Relaxed structures from a DFT study of P on S's site in Sb2S3 (Pnma)

They can include metastable forms and reference structures, such as a clean host or a free molecule. Learned potentials proposed many of the starting structures, and made any amorphous part.

A periodic cell (PS35Sb24, charge +5), relaxed in r2SCAN+rVV10 with forces of up to 0.19 eV/Å left:
60
Lattice="0 0 -11.2231 0 -11.4668 0 -11.522 0 0" pbc="T T T"
Sb -11.47 -10.765 -11.05
Sb -5.749 -7.021 -10.657
Sb -9.601 -6.932 -10.308
Sb -1.9 -6.911 -10.288
S -5.806 -1.44 -10.24
S -9.668 -1.589 -10.146
S -1.944 -1.532 -10.136
S -9.71 -9.279 -9.572
S -5.744 -9.181 -9.48
S -1.798 -9.244 -9.539
Sb -7.664 -2.713 -9.106
Sb -3.913 -2.687 -9.113
S -7.795 -6.308 -8.736
S -3.719 -6.285 -8.725
Sb -0.052 -2.634 -8.704
S -11.505 -6.257 -8.597
S -7.662 -0.684 -7.396
S -3.918 -0.677 -7.385
S -0.027 -0.57 -7.343
Sb -7.669 -8.344 -7.167
Sb -3.819 -8.342 -7.199
Sb -11.5 -8.361 -7.122
S -9.625 -3.489 -6.614
S -1.95 -3.488 -6.601
S -5.758 -3.623 -6.445
S -5.747 -7.176 -6.019
S -1.892 -7.258 -5.86
S -9.578 -7.242 -5.849
Sb -5.803 -1.14 -5.778
Sb -9.627 -1.194 -5.595
Sb -1.965 -1.181 -5.591
Sb -0.013 -4.463 -5.123
Sb -7.551 -4.599 -4.852
Sb -3.961 -4.59 -4.849
S -0.003 -10.121 -4.644
S -7.747 -10.034 -4.498
S -3.764 -10.025 -4.502
S -0.018 -2.296 -3.916
S -7.782 -2.402 -3.76
S -3.75 -2.397 -3.732
Sb -9.664 -8.886 -3.441
Sb -1.85 -8.873 -3.44
Sb -5.749 -8.941 -3.164
S -5.763 -5.227 -3.062
S -1.736 -5.263 -2.858
S -9.794 -5.245 -2.886
S -5.735 -10.993 -1.765
S -9.701 -10.875 -1.676
S -1.764 -10.834 -1.664
P -11.512 -5.876 -1.733
Sb -5.764 -3.092 -1.584
Sb -9.497 -2.989 -1.642
Sb -2.02 -2.994 -1.647
S -7.644 -8.047 -1.009
S -3.846 -8.039 -1.014
S -11.479 -4.287 -0.329
S -7.679 -4.216 -0.344
S -3.833 -4.206 -0.339
Sb -7.662 -10.328 -0.017
Sb -3.778 -10.309 -0.004

A periodic cell (PS35Sb24, charge +4, atomic moments summing to 0.5 μB), relaxed in r2SCAN+rVV10 with forces of up to 0.17 eV/Å left:
60
Lattice="0 0 -11.2231 0 -11.4668 0 -11.522 0 0" pbc="T T T"
Sb -7.673 -10.323 -11.21
Sb -5.756 -7.02 -10.651
Sb -9.598 -6.994 -10.249
Sb -1.905 -6.963 -10.23
S -9.645 -1.525 -10.161
S -1.947 -1.49 -10.151
S -5.804 -1.435 -10.239
S -5.752 -9.191 -9.497
S -9.599 -9.279 -9.406
S -1.915 -9.248 -9.396
Sb -7.676 -2.712 -9.123
Sb -3.897 -2.683 -9.119
Sb -0.035 -2.57 -8.772
S -7.758 -6.265 -8.736
S -3.751 -6.251 -8.719
S -11.509 -6.267 -8.562
S -7.651 -0.687 -7.389
S -3.914 -0.67 -7.388
S -0.019 -0.558 -7.338
Sb -7.66 -8.3 -7.164
Sb -3.814 -8.308 -7.186
Sb -11.496 -8.383 -7.114
S -9.613 -3.494 -6.613
S -1.949 -3.489 -6.608
S -5.751 -3.617 -6.434
S -5.745 -7.106 -5.97
S -9.58 -7.254 -5.844
S -1.891 -7.279 -5.842
Sb -5.789 -1.134 -5.771
Sb -9.617 -1.203 -5.594
Sb -1.95 -1.187 -5.6
Sb -0.006 -4.472 -5.135
Sb -7.543 -4.619 -4.855
Sb -3.961 -4.606 -4.857
S -0.004 -10.151 -4.627
S -7.715 -10.03 -4.532
S -3.818 -10.014 -4.542
S -0.018 -2.3 -3.93
S -7.784 -2.411 -3.759
S -3.734 -2.408 -3.726
Sb -9.644 -8.966 -3.39
Sb -1.88 -8.968 -3.386
Sb -5.759 -8.936 -3.181
S -5.758 -5.216 -3.053
S -1.724 -5.265 -2.859
S -9.792 -5.234 -2.901
S -9.604 -10.985 -1.769
S -5.75 -10.985 -1.757
S -1.904 -10.996 -1.776
P -11.505 -5.884 -1.735
Sb -2.008 -2.985 -1.651
Sb -5.76 -3.069 -1.602
Sb -9.501 -2.981 -1.638
S -7.67 -8.052 -0.999
S -3.834 -8.057 -1.015
S -7.674 -4.201 -0.351
S -11.468 -4.308 -0.315
S -3.834 -4.184 -0.346
Sb -11.506 -10.501 -0.086
Sb -3.818 -10.323 -0.002

A periodic cell (PS35Sb24, charge -1), relaxed in r2SCAN+rVV10 with forces of up to 0.14 eV/Å left:
60
Lattice="0 0 -11.2231 0 -11.4668 0 -11.522 0 0" pbc="T T T"
Sb -5.759 -6.95 -10.517
Sb -9.678 -6.816 -10.371
Sb -1.835 -6.812 -10.374
S -9.618 -1.469 -10.166
S -5.784 -1.453 -10.172
S -1.943 -1.47 -10.162
S -5.761 -9.181 -9.481
S -9.593 -9.142 -9.484
S -1.932 -9.143 -9.496
Sb -7.697 -2.558 -8.913
Sb -3.859 -2.558 -8.914
Sb -0.012 -2.584 -8.885
S -7.666 -6.237 -8.718
S -3.849 -6.236 -8.717
P -0.003 -6.069 -8.675
S -7.687 -0.54 -7.388
S -3.854 -0.541 -7.389
S -0.01 -0.533 -7.39
Sb -11.505 -8.18 -7.259
Sb -7.665 -8.245 -7.177
Sb -3.825 -8.243 -7.176
S -9.607 -3.439 -6.62
S -5.76 -3.442 -6.601
S -1.914 -3.445 -6.62
S -9.567 -7.17 -5.903
S -5.739 -7.161 -5.913
S -1.916 -7.176 -5.893
Sb -9.617 -1.156 -5.638
Sb -5.771 -1.166 -5.621
Sb -1.927 -1.159 -5.638
Sb -11.517 -4.569 -4.87
Sb -7.676 -4.572 -4.864
Sb -3.831 -4.574 -4.862
S -7.719 -10.06 -4.575
S -3.841 -10.063 -4.569
S -0.018 -10.07 -4.539
S -7.688 -2.296 -3.882
S -3.84 -2.297 -3.883
S -0.003 -2.297 -3.89
Sb -9.617 -8.975 -3.296
Sb -1.935 -8.974 -3.295
Sb -5.774 -8.992 -3.218
S -9.597 -5.203 -3.11
S -5.753 -5.201 -3.106
S -1.911 -5.2 -3.108
S -5.769 -11.052 -1.777
S -9.612 -10.986 -1.759
S -1.915 -10.986 -1.754
Sb -9.577 -3.186 -1.592
Sb -5.744 -3.171 -1.59
Sb -1.909 -3.181 -1.587
S -7.638 -8.085 -1.076
S -3.895 -8.091 -1.088
S -0.001 -8.026 -1.023
S -11.5 -4.281 -0.326
S -7.654 -4.288 -0.338
S -3.828 -4.28 -0.333
Sb -7.692 -10.306 -0.038
Sb -3.835 -10.301 -0.03
Sb -0.005 -10.257 -0.004

A periodic cell (PS35Sb24, charge +1), relaxed in r2SCAN+rVV10 with forces of up to 0.16 eV/Å left:
60
Lattice="0 0 -11.2231 0 -11.4668 0 -11.522 0 0" pbc="T T T"
Sb -3.852 -10.303 -11.217
Sb -9.413 -7.06 -10.511
Sb -5.725 -6.898 -10.509
Sb -1.896 -6.84 -10.336
S -9.615 -1.459 -10.17
S -5.812 -1.433 -10.186
S -1.942 -1.433 -10.171
S -5.688 -9.166 -9.459
S -1.963 -9.18 -9.49
S -9.588 -9.254 -9.419
Sb -7.702 -2.552 -8.892
Sb -3.861 -2.479 -8.886
Sb -0.03 -2.528 -8.866
S -3.914 -6.211 -8.768
S -7.614 -6.318 -8.74
P -0.54 -6.151 -8.144
Sb -3.85 -8.303 -7.399
S -7.69 -0.535 -7.373
S -3.871 -0.473 -7.363
S -0.01 -0.5 -7.366
Sb -11.295 -8.428 -7.313
Sb -7.575 -8.36 -7.148
S -9.609 -3.416 -6.622
S -5.762 -3.424 -6.601
S -1.929 -3.367 -6.615
S -1.693 -6.865 -6.454
S -5.7 -7.202 -5.959
S -9.495 -7.265 -5.94
Sb -9.603 -1.158 -5.61
Sb -5.796 -1.161 -5.603
Sb -1.927 -1.119 -5.607
Sb -7.678 -4.545 -4.874
Sb -3.848 -4.525 -4.856
Sb -11.503 -4.511 -4.841
S -7.689 -10.063 -4.603
S -0.018 -9.976 -4.53
S -3.806 -9.919 -4.541
S -7.7 -2.289 -3.871
S -0.011 -2.254 -3.857
S -3.846 -2.281 -3.839
Sb -9.605 -8.925 -3.366
Sb -5.743 -8.89 -3.36
Sb -1.893 -8.902 -3.104
S -9.602 -5.225 -3.121
S -5.76 -5.208 -3.13
S -1.911 -5.242 -3.133
S -9.585 -10.986 -1.785
S -1.906 -10.979 -1.76
S -5.829 -10.937 -1.797
Sb -1.899 -3.26 -1.563
Sb -5.765 -3.211 -1.577
Sb -9.61 -3.242 -1.546
S -3.879 -8.094 -1.094
S -11.497 -8.077 -1.003
S -7.747 -8.018 -0.914
S -11.51 -4.36 -0.277
S -7.68 -4.347 -0.302
S -3.846 -4.31 -0.316
Sb -7.69 -10.426 -0.1
Sb -11.513 -10.338 -0.028

A periodic cell (PS35Sb24, charge +3), relaxed in r2SCAN+rVV10 with forces of up to 0.14 eV/Å left:
60
Lattice="0 0 -11.2231 0 -11.4668 0 -11.522 0 0" pbc="T T T"
Sb -9.723 -6.808 -10.963
Sb -2.37 -6.542 -10.766
Sb -5.983 -6.737 -10.305
S -9.623 -1.375 -10.151
S -5.756 -1.386 -10.156
S -1.907 -1.366 -10.132
S -9.806 -8.945 -9.487
S -1.645 -8.837 -9.481
S -5.822 -9.063 -9.45
P -11.472 -7.626 -9.015
Sb 0.001 -2.537 -8.951
Sb -7.671 -2.492 -8.915
Sb -3.833 -2.478 -8.876
S -7.811 -6.167 -8.66
S -3.878 -6.175 -8.703
Sb -7.724 -8.256 -7.264
Sb -3.749 -8.316 -7.302
S -11.491 -0.585 -7.306
S -7.678 -0.523 -7.328
S -3.833 -0.514 -7.308
Sb -11.461 -8.72 -6.644
S -5.748 -3.477 -6.579
S -1.907 -3.469 -6.58
S -9.545 -3.477 -6.535
S -5.699 -7.239 -5.986
S -1.827 -7.238 -5.96
S -9.641 -7.198 -5.884
Sb -9.594 -1.198 -5.626
Sb -5.745 -1.204 -5.606
Sb -1.914 -1.232 -5.566
Sb -3.798 -4.567 -4.872
Sb -11.478 -4.582 -4.802
Sb -7.649 -4.585 -4.85
S -7.641 -10.033 -4.553
S -3.876 -10.025 -4.581
S -0.038 -10.067 -4.287
S -11.512 -2.322 -3.798
S -3.825 -2.336 -3.82
S -7.607 -2.372 -3.742
Sb -5.776 -8.724 -3.616
Sb -2.028 -8.823 -3.319
Sb -9.531 -8.837 -3.239
S -5.711 -5.281 -3.095
S -1.89 -5.236 -3.066
S -9.58 -5.218 -3.047
S -9.509 -10.941 -1.801
S -2.013 -10.876 -1.773
S -5.696 -10.822 -1.716
Sb -5.798 -3.249 -1.682
Sb -9.589 -3.158 -1.575
Sb -1.875 -3.2 -1.601
S -11.503 -8.011 -1.203
S -7.677 -7.956 -1.047
S -3.914 -7.871 -0.995
S -11.475 -4.272 -0.265
S -7.675 -4.26 -0.289
Sb -11.502 -10.331 -0.205
S -3.736 -4.322 -0.245
Sb -7.573 -10.268 -0.091
Sb -3.893 -10.202 -0.058

A periodic cell (PS35Sb24, atomic moments summing to 0.7 μB), relaxed in r2SCAN+rVV10:
60
Lattice="0 0 -11.2231 0 -11.4668 0 -11.522 0 0" pbc="T T T"
Sb -5.78 -6.945 -10.506
Sb -9.681 -6.844 -10.354
Sb -1.895 -6.914 -10.332
S -1.935 -1.452 -10.169
S -9.606 -1.443 -10.175
S -5.763 -1.442 -10.188
S -9.606 -9.172 -9.486
S -5.773 -9.185 -9.483
S -1.927 -9.21 -9.441
Sb -0.001 -2.557 -8.898
Sb -7.685 -2.525 -8.912
Sb -3.845 -2.539 -8.911
S -7.696 -6.252 -8.712
S -3.843 -6.273 -8.708
P -0.024 -6.109 -8.663
S -11.519 -0.52 -7.388
S -7.672 -0.518 -7.385
S -3.844 -0.529 -7.385
Sb -0.017 -8.255 -7.258
Sb -7.684 -8.268 -7.156
Sb -3.847 -8.297 -7.141
S -9.592 -3.431 -6.626
S -5.748 -3.436 -6.604
S -1.903 -3.434 -6.625
S -9.609 -7.16 -5.95
S -1.923 -7.198 -5.918
S -5.754 -7.137 -5.937
Sb -9.61 -1.159 -5.644
Sb -5.757 -1.165 -5.616
Sb -1.919 -1.161 -5.637
Sb -11.504 -4.557 -4.865
Sb -7.656 -4.56 -4.862
Sb -3.822 -4.557 -4.871
S -7.703 -10.013 -4.569
S -3.858 -10.036 -4.576
S -0.011 -10.072 -4.522
S -11.511 -2.288 -3.887
S -7.67 -2.295 -3.874
S -3.826 -2.289 -3.887
Sb -9.62 -8.928 -3.312
Sb -1.928 -8.948 -3.306
Sb -5.769 -8.941 -3.24
S -9.584 -5.208 -3.116
S -5.737 -5.204 -3.115
S -1.898 -5.203 -3.118
S -5.758 -11 -1.783
S -1.947 -10.975 -1.777
S -9.596 -10.943 -1.78
Sb -9.568 -3.195 -1.6
Sb -5.726 -3.194 -1.578
Sb -1.891 -3.197 -1.588
S -3.877 -8.052 -1.051
S -7.644 -8.048 -1.069
S -0.031 -8.03 -1.018
S -11.484 -4.277 -0.319
S -7.641 -4.286 -0.33
S -3.796 -4.303 -0.322
Sb -7.701 -10.276 -0.023
Sb -3.863 -10.311 -0.043
Sb -0.013 -10.286 -0.036

A periodic cell (PS35Sb24, charge +2, atomic moments summing to 0.6 μB), relaxed in r2SCAN+rVV10 with forces of up to 0.18 eV/Å left:
60
Lattice="0 0 -11.2231 0 -11.4668 0 -11.522 0 0" pbc="T T T"
Sb -3.741 -10.317 -11.21
Sb -11.44 -10.257 -11.121
Sb -1.847 -6.831 -10.588
Sb -9.349 -6.975 -10.546
Sb -5.629 -6.88 -10.375
S -5.88 -1.464 -10.205
S -1.983 -1.524 -10.165
S -9.707 -1.565 -10.121
P -11.29 -5.231 -9.619
S -5.671 -9.17 -9.469
S -1.802 -9.056 -9.494
S -9.569 -9.149 -9.431
Sb -3.925 -2.551 -8.955
Sb -7.766 -2.611 -8.915
S -7.582 -6.264 -8.726
S -3.756 -6.218 -8.723
Sb -0.1 -2.53 -8.695
S -7.734 -0.549 -7.383
S -3.946 -0.533 -7.401
S -0.122 -0.438 -7.297
Sb -7.611 -8.302 -7.171
Sb -3.715 -8.266 -7.208
Sb -11.43 -8.658 -6.677
S -9.724 -3.391 -6.665
S -2.001 -3.425 -6.619
S -5.789 -3.464 -6.517
S -1.735 -7.106 -6.063
S -9.58 -7.133 -6.023
S -5.667 -7.187 -5.947
Sb -5.9 -1.127 -5.711
Sb -9.695 -1.177 -5.553
Sb -2.033 -1.152 -5.625
Sb -0.079 -4.554 -4.857
Sb -7.762 -4.588 -4.823
Sb -3.977 -4.614 -4.839
S -7.664 -10.016 -4.574
S -3.783 -10.009 -4.553
S -11.479 -10.012 -4.485
S -7.815 -2.311 -3.859
S -0.072 -2.275 -3.869
S -3.853 -2.379 -3.714
Sb -5.711 -8.965 -3.316
Sb -9.469 -8.92 -3.139
Sb -1.977 -8.896 -3.111
S -1.95 -5.27 -3.106
S -9.66 -5.239 -3.099
S -5.876 -5.227 -3.118
Sb -2.157 -3.169 -1.791
S -9.543 -10.976 -1.732
S -5.704 -10.986 -1.746
S -1.852 -10.968 -1.741
Sb -9.586 -3.233 -1.564
Sb -5.863 -3.163 -1.577
S -7.589 -8.082 -1.074
S -3.803 -8.104 -1.107
S -11.442 -8.051 -1.032
S -11.509 -4.545 -0.353
S -3.949 -4.268 -0.39
S -7.722 -4.338 -0.293
Sb -7.571 -10.345 -0.013

A periodic cell (PS35Sb24, charge +5), relaxed in r2SCAN+rVV10 with forces of up to 0.17 eV/Å left:
60
Lattice="0 0 -11.2231 0 -11.4668 0 -11.522 0 0" pbc="T T T"
Sb -0.106 -10.329 -11.204
Sb -1.965 -7.001 -10.861
Sb -6.027 -6.772 -10.484
Sb -9.643 -7.023 -10.422
S -9.512 -1.376 -10.192
S -5.666 -1.355 -10.202
S -1.856 -1.408 -10.24
S -1.89 -9.118 -9.582
S -9.708 -9.254 -9.442
S -5.659 -9.024 -9.408
Sb -3.765 -2.553 -9.032
Sb -11.457 -2.55 -9.004
Sb -7.597 -2.482 -8.895
S -7.759 -6.263 -8.714
S -3.643 -6.176 -8.574
P -1.636 -5.821 -7.805
Sb -3.974 -8.426 -7.401
S -7.598 -0.514 -7.36
S -3.674 -0.613 -7.302
S -0.055 -0.646 -7.283
Sb -7.72 -8.418 -7.236
S -1.782 -3.92 -6.942
Sb -11.425 -8.824 -6.837
S -9.501 -3.488 -6.632
S -5.684 -3.485 -6.613
S -5.795 -7.27 -6.051
S -9.675 -7.249 -6.086
S -1.748 -7.133 -6.114
Sb -9.53 -1.251 -5.597
Sb -5.698 -1.212 -5.634
Sb -1.909 -0.867 -5.435
Sb -7.576 -4.534 -4.966
Sb -3.784 -4.643 -4.821
S -7.705 -10.013 -4.657
Sb -11.372 -4.635 -4.746
S -3.873 -9.911 -4.581
S -11.505 -9.961 -4.521
S -3.642 -2.325 -3.996
S -0.026 -2.296 -3.964
S -7.613 -2.32 -3.884
Sb -5.831 -8.767 -3.533
Sb -9.52 -8.829 -3.357
Sb -2.061 -8.836 -3.092
S -1.836 -5.262 -3.062
S -9.513 -5.221 -3.083
S -5.639 -5.188 -3.127
S -9.565 -10.858 -1.806
S -1.985 -10.937 -1.805
S -5.851 -10.722 -1.767
Sb -9.516 -3.203 -1.571
Sb -5.65 -3.169 -1.581
Sb -1.808 -3.211 -1.553
S -0.023 -8.066 -1.1
S -3.828 -7.954 -1.08
S -7.823 -7.842 -0.801
S -11.411 -4.303 -0.27
S -7.542 -4.282 -0.327
S -3.739 -4.279 -0.271
Sb -7.81 -10.367 -0.057
Sb -3.936 -10.297 -0.033

A periodic cell (PS35Sb24, charge +4, atomic moments summing to 0.5 μB), relaxed in r2SCAN+rVV10 with forces of up to 0.17 eV/Å left:
60
Lattice="0 0 -11.2231 0 -11.4668 0 -11.522 0 0" pbc="T T T"
Sb -0.116 -10.321 -11.2
Sb -1.98 -6.987 -10.838
Sb -6.043 -6.749 -10.474
Sb -9.641 -7.001 -10.444
S -9.482 -1.383 -10.224
S -5.705 -1.373 -10.226
S -1.855 -1.385 -10.235
S -1.903 -9.117 -9.579
S -9.729 -9.233 -9.449
S -5.662 -9.017 -9.386
Sb -11.439 -2.507 -9.004
Sb -3.779 -2.502 -9.008
Sb -7.593 -2.501 -8.909
S -7.78 -6.267 -8.693
S -3.64 -6.166 -8.581
P -1.645 -5.789 -7.791
Sb -3.981 -8.423 -7.38
S -11.449 -0.55 -7.377
S -7.59 -0.536 -7.354
S -3.744 -0.516 -7.38
Sb -7.734 -8.438 -7.251
S -1.798 -3.845 -6.895
Sb -11.464 -8.852 -6.824
S -9.506 -3.492 -6.63
S -5.66 -3.48 -6.621
S -9.691 -7.29 -6.07
S -5.815 -7.275 -6.054
S -1.752 -7.098 -6.106
Sb -1.855 -1.038 -5.664
Sb -9.496 -1.26 -5.592
Sb -5.667 -1.217 -5.626
Sb -7.563 -4.545 -4.96
Sb -3.783 -4.611 -4.78
S -7.711 -10.033 -4.653
Sb -11.349 -4.618 -4.717
S -3.9 -9.923 -4.586
S -0.015 -10.01 -4.516
S -7.597 -2.321 -3.901
S -3.705 -2.329 -3.904
S -11.441 -2.327 -3.846
Sb -5.842 -8.775 -3.525
Sb -9.535 -8.843 -3.369
Sb -2.066 -8.87 -3.124
S -9.469 -5.26 -3.082
S -5.667 -5.218 -3.117
S -1.825 -5.25 -3.047
S -9.567 -10.865 -1.796
S -2 -10.939 -1.792
S -5.854 -10.724 -1.76
Sb -9.503 -3.225 -1.586
Sb -5.647 -3.192 -1.582
Sb -1.813 -3.181 -1.589
S -0.028 -8.061 -1.096
S -3.844 -7.95 -1.066
S -7.817 -7.843 -0.8
S -11.411 -4.275 -0.292
S -7.526 -4.334 -0.292
S -3.731 -4.268 -0.284
Sb -7.816 -10.367 -0.043
Sb -3.938 -10.284 -0.019

A periodic cell (PS35Sb24, charge +3), relaxed in r2SCAN+rVV10 with forces of up to 0.12 eV/Å left:
60
Lattice="0 0 -11.2231 0 -11.4668 0 -11.522 0 0" pbc="T T T"
Sb -7.688 -10.34 -11.19
Sb -3.855 -10.347 -11.214
Sb -5.769 -7.016 -10.613
Sb -9.625 -7.075 -10.29
Sb -1.91 -7.035 -10.266
S -9.618 -1.513 -10.164
S -1.947 -1.474 -10.153
S -5.793 -1.449 -10.229
S -5.764 -9.218 -9.513
S -9.592 -9.319 -9.362
S -1.939 -9.275 -9.344
Sb -7.677 -2.723 -9.123
Sb -3.874 -2.688 -9.105
S -7.745 -6.27 -8.775
Sb -0.029 -2.534 -8.804
S -3.788 -6.258 -8.744
S -11.516 -6.295 -8.588
S -7.646 -0.687 -7.393
S -3.904 -0.665 -7.399
S -0.011 -0.537 -7.343
Sb -3.814 -8.284 -7.163
Sb -11.508 -8.36 -7.097
Sb -7.679 -8.261 -7.136
S -9.603 -3.485 -6.614
S -1.942 -3.477 -6.615
S -5.744 -3.591 -6.431
S -5.758 -7.068 -5.941
S -1.908 -7.259 -5.839
S -9.587 -7.22 -5.844
Sb -5.78 -1.1 -5.763
Sb -9.616 -1.187 -5.601
Sb -1.932 -1.177 -5.607
Sb -11.515 -4.474 -5.144
Sb -7.54 -4.602 -4.854
Sb -3.962 -4.591 -4.867
S -0.003 -10.166 -4.598
S -7.678 -10.031 -4.572
S -3.866 -10.022 -4.584
S -0.012 -2.297 -3.942
S -7.774 -2.388 -3.757
S -3.717 -2.397 -3.721
Sb -9.648 -9.061 -3.282
Sb -1.881 -9.073 -3.27
Sb -5.764 -8.964 -3.247
S -5.752 -5.198 -3.055
S -1.714 -5.259 -2.871
S -9.771 -5.213 -2.933
S -1.929 -11.077 -1.774
S -9.609 -11.047 -1.761
S -5.759 -10.988 -1.753
P -11.489 -5.876 -1.746
Sb -1.995 -2.982 -1.651
Sb -5.745 -3.058 -1.602
Sb -9.491 -2.975 -1.64
S -7.708 -8.079 -0.985
S -3.809 -8.088 -0.998
S -7.661 -4.2 -0.362
S -3.822 -4.185 -0.354
S -11.451 -4.308 -0.311
Sb -0.011 -10.209 -0.175

A periodic cell (PS35Sb24, charge +3, atomic moments summing to 0.9 μB), relaxed in r2SCAN+rVV10 with forces of up to 0.24 eV/Å left:
60
Lattice="0 0 -11.2231 0 -11.4668 0 -11.522 0 0" pbc="T T T"
Sb -5.76 -7.003 -10.632
Sb -9.592 -6.983 -10.257
Sb -1.919 -6.975 -10.24
S -9.622 -1.532 -10.155
S -5.799 -1.418 -10.231
S -1.955 -1.468 -10.124
S -5.762 -9.193 -9.515
S -9.616 -9.269 -9.407
S -1.914 -9.253 -9.383
Sb -7.653 -2.696 -9.085
Sb -3.905 -2.672 -9.102
Sb -0.035 -2.577 -8.808
S -7.755 -6.28 -8.72
S -3.756 -6.266 -8.708
S -11.516 -6.27 -8.56
S -7.627 -0.679 -7.355
S -3.909 -0.649 -7.363
S -0.002 -0.575 -7.34
Sb -3.825 -8.344 -7.168
Sb -11.498 -8.385 -7.133
Sb -7.66 -8.332 -7.136
S -9.6 -3.501 -6.615
S -1.942 -3.495 -6.614
S -5.745 -3.59 -6.431
S -5.743 -7.115 -5.968
S -9.582 -7.253 -5.853
S -1.893 -7.284 -5.853
Sb -5.756 -1.062 -5.693
Sb -9.585 -1.216 -5.587
Sb -1.927 -1.201 -5.606
Sb 0 -4.506 -5.122
Sb -7.546 -4.59 -4.868
Sb -3.975 -4.588 -4.876
S -0.006 -10.132 -4.627
S -7.705 -10.025 -4.56
S -3.844 -10.017 -4.572
S -0.006 -2.334 -3.917
S -7.792 -2.402 -3.75
S -3.72 -2.406 -3.728
Sb -9.692 -8.908 -3.395
Sb -1.852 -8.914 -3.409
Sb -5.766 -8.938 -3.257
S -5.754 -5.212 -3.061
S -9.793 -5.285 -2.912
S -1.695 -5.331 -2.878
S -5.764 -10.962 -1.77
S -1.909 -10.956 -1.788
S -9.64 -10.937 -1.776
P -11.494 -5.988 -1.788
Sb -1.954 -3.018 -1.653
Sb -5.745 -3.088 -1.589
Sb -9.536 -3.035 -1.593
S -7.683 -8.025 -0.998
S -3.836 -8.031 -1.004
S -11.499 -4.32 -0.32
S -7.66 -4.215 -0.331
S -3.815 -4.185 -0.331
Sb -0.023 -10.504 -0.078
Sb -7.71 -10.299 -0.009
Sb -3.849 -10.307 -0.026

A periodic cell (PS71Sb48, atomic moments summing to 0.6 μB), relaxed in r2SCAN+rVV10:
120
Lattice="0 11.4668 -11.2231 0 -11.4668 -11.2231 -11.522 0 -11.2231" pbc="T T T"
S -11.517 -0.512 -29.828
Sb -11.512 3.207 -29.647
Sb -9.595 -1.169 -28.075
Sb -11.519 -4.558 -27.298
S -7.655 1.442 -27.022
S -11.511 1.462 -26.997
S -11.519 -2.291 -26.313
S -7.682 -2.294 -26.316
Sb -9.611 2.553 -25.715
S -9.597 6.251 -25.557
S -9.599 -5.211 -25.549
S -9.575 0.503 -24.237
S -5.743 0.515 -24.228
Sb -9.601 -3.192 -24.024
Sb -5.76 -3.194 -24.029
S -7.666 3.427 -23.457
P -11.508 3.509 -23.546
S -7.678 -4.292 -22.763
S -11.517 7.183 -22.758
S -7.69 7.163 -22.768
Sb -11.52 -10.29 -22.472
Sb -7.665 1.151 -22.486
Sb -3.831 1.172 -22.474
Sb -9.589 -6.906 -21.697
Sb -9.617 4.484 -21.739
Sb -5.745 4.552 -21.696
S -9.586 -1.446 -21.393
S -5.754 -1.442 -21.394
S -1.913 -1.436 -21.397
S -9.594 10.03 -21.399
S -9.602 -9.17 -20.711
S -9.595 2.255 -20.706
S -5.75 2.287 -20.71
S -1.91 2.298 -20.706
Sb -11.517 -2.533 -20.134
Sb -7.672 -2.546 -20.132
Sb -3.83 -2.532 -20.13
Sb -11.513 8.938 -20.132
Sb -7.676 8.931 -20.132
S -3.866 -6.23 -19.953
S -11.492 5.198 -20.011
S -7.68 5.207 -19.968
S -7.679 -6.257 -19.941
S -11.519 -6.246 -19.943
S -3.84 5.215 -19.941
S -11.52 -0.516 -18.609
S -7.675 -0.524 -18.607
S -3.835 -0.513 -18.6
S -7.677 10.947 -18.605
Sb -7.676 -8.275 -18.402
Sb -11.517 3.192 -18.44
Sb -7.685 3.19 -18.441
Sb -3.836 3.194 -18.412
S -9.6 -3.437 -17.842
S -5.753 -3.431 -17.831
S -1.915 -3.431 -17.837
S -9.597 8.034 -17.837
S -5.76 8.026 -17.835
S -9.6 -7.169 -17.15
S -1.905 -7.149 -17.198
S -9.604 4.299 -17.183
S -5.774 4.299 -17.171
S -5.765 -7.178 -17.14
S -1.916 4.289 -17.141
Sb -9.597 -1.17 -16.86
Sb -5.756 -1.162 -16.85
Sb -1.913 -1.168 -16.853
Sb -5.761 10.299 -16.854
Sb -11.52 -4.564 -16.086
Sb -7.675 -4.559 -16.086
Sb -3.838 -4.557 -16.083
Sb -7.678 6.906 -16.079
Sb -3.84 6.905 -16.081
S -3.824 -10.028 -15.8
S -11.52 1.448 -15.802
S -7.684 1.45 -15.793
S -3.84 1.474 -15.78
S -11.518 -2.298 -15.097
S -7.68 -2.292 -15.093
S -3.837 -2.292 -15.091
S -3.835 9.169 -15.092
Sb -5.75 -8.935 -14.55
Sb -1.919 -8.93 -14.534
Sb -9.604 2.54 -14.523
Sb -5.768 2.543 -14.522
Sb -1.878 2.534 -14.481
S -5.758 -5.215 -14.334
S -1.916 -5.212 -14.329
S -5.757 6.252 -14.329
S -1.916 6.252 -14.327
S -1.911 -10.943 -13.007
S -9.608 0.518 -13.008
S -5.764 0.522 -13.003
S -1.926 0.502 -13.006
Sb -9.6 -3.197 -12.813
Sb -5.766 -3.203 -12.807
Sb -1.922 -3.195 -12.802
Sb -1.92 8.273 -12.809
S -3.827 -8.029 -12.232
S 0.001 -8.024 -12.233
S -7.691 3.438 -12.24
S -3.839 3.433 -12.245
S -3.844 -4.295 -11.544
S 0.001 -4.288 -11.536
S -3.839 7.18 -11.542
Sb -7.689 1.178 -11.255
Sb -0.002 1.168 -11.277
Sb -3.853 1.173 -11.242
Sb -1.846 4.532 -10.583
Sb -1.913 -6.905 -10.473
Sb -5.739 4.576 -10.448
S -5.757 -1.445 -10.175
S -1.928 -1.449 -10.169
S -5.76 2.292 -9.495
S -1.918 2.305 -9.506
Sb -3.839 -2.547 -8.906
S -3.841 -0.525 -7.385
Sb -3.841 3.231 -7.237
S -1.917 -3.44 -6.619
Sb -1.919 -1.172 -5.637
